Computed values

HSE gives Zn4MoZr (F-43m, cubic) (biaxially strained by +1% in the (111) plane) a calculated energy band gap of 0.00 eV.
LDA gives YSeF (P4/nmm) a calculated energy band gap of 0.73 eV.
HISS+SOC gives AuPtCaSr (F-43m, cubic) a calculated energy band gap of 0.00 eV.
GGA-PBEsol predicts that B1 MgSe (uniaxial strain ∥ [001]: +2.4%) has a calculated energy band gap of 1.62 eV. When unstrained MgSe (zinc blende, F-43m) is measured, the band gap is 4.05 eV (300 K).
M08-SO gives Al2In2Sc3N7 (R-3m, rhombohedral) a calculated energy band gap of 4.50 eV.
HSE gives BiY2O2 (I4/mmm, tetragonal) (biaxially strained by -1.2% in the (100) plane) a calculated energy band gap of 0.00 eV. Experiment gives unstrained BiY2O2 (I4/mmm) a band gap of 0 eV (a metal, no gap).
HSE gives In3CuN2S2 (P-4m2, tetragonal) a calculated energy band gap of 0.00 eV.
HLE17 gives Si (C2/m, monoclinic) (uniaxial strain ∥ [100]: -1%) a calculated energy band gap of 1.07 eV. In the lab, unstrained Si (Fd-3m) shows a band gap of 1.1 eV (bulk).
HSE gives ScInN2 (R-3m) (+1.6% biaxial strain in the (0001) plane) a calculated energy band gap of 3.07 eV.
HSE predicts that InZnHf (P63/mmc, hexagonal) has a calculated energy band gap of 0.00 eV.
r²SCAN predicts that MoPd4 (R-3m, rhombohedral) (in the unit cell of Ta4Mo) has a calculated energy band gap of 0.00 eV.
r2SCAN+D4 gives Na3AsS4 (I-43m, cubic) a calculated energy band gap of 1.93 eV.
HSE12s gives Pd8TeS (P-4, tetragonal) (biaxially strained by -2.4% in the (001) plane) a calculated energy band gap of 0.00 eV.
HSE predicts that Mg4TeS3 (Cm, monoclinic) has a calculated energy band gap of 2.80 eV.
DD-r2SCANH gives AlGa2N3 (P3m1, trigonal) (uniaxial strain ∥ [0001]: +1%) a calculated energy band gap of 4.05 eV. When AlGa2N3 (alloy, P63mc) is measured, the band gap is 4.09 eV (film, photoluminescence peak).
HSE06+D3(BJ) gives 1T-HfSe2 (biaxially strained by +1.5% in the (0001) plane) a calculated energy band gap of 1.24 eV. When unstrained HfSe2 (P-3m1) is measured, the band gap is 1.31 eV (20 K, transmittance and thermoreflectance).
HSE gives Sn3SiGe4 (Cm, monoclinic) (at p = 1 GPa) a calculated energy band gap of 0.00 eV.
HISS gives Al5CuNbTi (P4/mmm, tetragonal) a calculated energy band gap of 0.00 eV.
optB88-vdW gives HfTe (Pnma, orthorhombic) a calculated energy band gap of 0.00 eV.
PBEsol+SOC predicts that AgHfGe (P-6m2, hexagonal) has a calculated energy band gap of 0.00 eV.
N12 gives rock-salt PbTe (Fm-3m) (+0.75% uniaxial strain along [110]) a calculated energy band gap of 0.72 eV. When unstrained PbTe (Fm-3m) is measured, the band gap is 0.32 eV (298 K).
HISS gives InBaGeH (P3m1, trigonal) a calculated energy band gap of 1.04 eV.
GGA-PBEsol predicts that Na2HOCl (P21/m, monoclinic) has a calculated energy band gap of 3.81 eV.
GGA-PBEsol gives SiC (Pnnm) (remark: doubtful: the gap is so narrow that the bands may be crossed or inverted) a calculated energy band gap of 0.14 eV. Measurements on SiC (phase not stated) find a band gap of 3.26 eV.
HSE12 predicts that Ga2Zr3Ti (Fmm2, orthorhombic) has a calculated energy band gap of 0.00 eV.
HSE06+D3(BJ) predicts that ZrSe2 (R-3m, rhombohedral) has a calculated energy band gap of 0.67 eV. Experimentally, ZrSe2 (C6 (CdI2 type), P-3m1) has an optical gap of 1.2 eV (298 K).
vdW-DF2 gives ScSbNi2O6 (R3, rhombohedral) (biaxially strained by -1% in the (11-20) plane) (remark: not the ground state) a calculated energy band gap of 1.01 eV.
HSE predicts that YScSe3 (P21/m, monoclinic) (in the unit cell of ScBiSe3) has a calculated energy band gap of 2.04 eV.
HSE predicts that Rb2KCsTe2 (P-3m1, trigonal) has a calculated energy band gap of 2.43 eV.
r2SCAN+SOC predicts that VPt (P4/mmm) has a calculated energy band gap of 0.00 eV.
PBE0 gives NaKRbP (F-43m, cubic) a calculated energy band gap of 2.20 eV.
LDA gives SnGa2CdO6 (P-3m1, trigonal) a calculated energy band gap of 0.00 eV.